DFT results

[r²SCAN+U+rVV10] Mn2O(PO4) (No. 15): volume = 11.4 Å^3/atom
[r²SCAN] Ti2Cd (No. 139): volume = 18.2 Å^3/atom [experimental value: volume 18.36 Å³/atom (diffraction)]
[PBE] PbZrF6 (lead hexafluorozirconate) (No. 40): volume = 25.9 Å^3/atom
[r²SCAN] RbLiFe2O4 (Pma2): volume = 14.9 Å^3/atom